Q: What does DFT (r2SCAN) give for Sc2Y (space group P6/mmm)?
A: The volume per atom is 27.4 Å^3/atom.

Q: What does DFT (PBEsol) give for TiGeSi (space group Imm2, No. 44)?
A: The volume per atom is 14.7 Å^3/atom.

Task: estimate the DFT (r2SCAN) result for Sr2Sn4Te5S (space group C2/m, No. 12).
Answer: volume per atom 32.9 Å^3/atom

When CaMgAsO4F (C2/c) at ambient pressure is measured, the volume is 12.11 Å³/atom (diffraction).
Task: estimate the DFT (r2SCAN) result for CaMgAsO4F (space group C2/c) (at 4 GPa).
Answer: volume per atom 11.7 Å^3/atom

Q: What does MACE-MPA-0 (machine-learned potential) give for Hf3TaO (space group Pm-3m, No. 221)?
A: The volume per atom is 17.1 Å^3/atom.

Task: estimate the DFT (PBEsol) result for ZrTi2Ni3Si3 (space group P3m1, No. 156).
Answer: volume per atom 14.7 Å^3/atom

Measurements on CdAl2S4 (I-4) find a volume of 22.82 Å³/atom (diffraction).
Q: What does MS2 give for CdAl2S4 (space group P-42m, No. 111)?
A: The volume per atom is 22.5 Å^3/atom.

Q: What does DFT-LDA give for Y2Ir2In (space group Immm, No. 71) (+3% biaxial strain in the (100) plane)?
A: The volume per atom is 21.0 Å^3/atom.

Q: What does SevenNet-l3i5 (machine-learned potential) give for Ti2NbRh3 (space group P4/mmm)?
A: The volume per atom is 15.4 Å^3/atom.

Task: estimate the hybrid DFT (HSE06) result for CsVBr6 (space group C2/m).
Answer: volume per atom 38.7 Å^3/atom

Q: What does DFT (r2SCAN) give for Ta3Nb4 (space group I4/mmm) (-1.6% biaxial strain in the (001) plane)?
A: The volume per atom is 17.8 Å^3/atom.

Task: estimate the DFT (PBEsol) result for AuAlTe2 (space group I-42d).
Answer: volume per atom 29.5 Å^3/atom

As measured, Mg2Sn (Fm-3m) has a volume of 25.80 Å³/atom (diffraction).
Task: estimate the TM result for Ni2In-type Mg2Sn (space group P63/mmc).
Answer: volume per atom 22.8 Å^3/atom

Task: estimate the r2SCAN+rVV10 result for K3YLu2Te6 (space group C2/m, No. 12).
Answer: volume per atom 34.1 Å^3/atom

Task: estimate the DFT (r2SCAN) result for MoCu (space group Amm2, No. 38).
Answer: volume per atom 13.8 Å^3/atom

When CrSi2 (P6422) at ambient pressure is measured, the volume is 12.02 Å³/atom (diffraction).
Task: estimate the DFT (r2SCAN) result for hexagonal CrSi2 (at 10 GPa).
Answer: volume per atom 11.1 Å^3/atom

Q: What does rev-vdW-DF2 give for ZnAl2SnO6 (space group P-3m1) (+2.4% biaxial strain in the (0001) plane)?
A: The volume per atom is 11.3 Å^3/atom.

Q: What does hybrid DFT (HSE06) give for Nb4AsP3 (space group Pmm2)?
A: The volume per atom is 16.0 Å^3/atom.

When PbHfO3 (Pbam) at ambient pressure is measured, the volume is 14.12 Å³/atom (diffraction).
Task: estimate the SCAN result for PbHfO3 (space group R3m, No. 160) (at 10 GPa).
Answer: volume per atom 13.3 Å^3/atom

Task: estimate the PBEsol+D3(BJ)-ATM result for MgScNS (space group P4/mmm, No. 123).
Answer: volume per atom 13.7 Å^3/atom

Q: What does M06-SX give for zincblende BeS?
A: The volume per atom is 14.2 Å^3/atom.

Q: What does vdW-DF3-opt1 give for Zr2RuZn (space group P4/mmm, No. 123)?
A: The volume per atom is 17.5 Å^3/atom.

Q: What does SevenNet-l3i5 (machine-learned potential) give for Cs2PbGeBr6 (space group R-3, No. 148) (at 3 GPa)?
A: The volume per atom is 34.3 Å^3/atom.

Q: What does HISS give for BaAgSn3 (space group I4mm)?
A: The volume per atom is 28.8 Å^3/atom.